First-principles data

compound	symmetry	functional	result	measured
Mg3BeSeTe3	Pmm2	PET-OMAD-S (machine-learned potential)	softest optical mode frequency at q = 0 (negative if unstable) 49.56 cm^-1	-
tetragonal diiron boride	I4/mcm	WC	density of states N(E) averaged over approximately EF ± 0.4 eV 0.829 states/eV per atom; degree of spin polarisation around EF -14.66 %; max. atomic spin moment ms 1.895 μ_B	ordered moment 1.9 μB (tetragonal CuAl2-type, for Fe)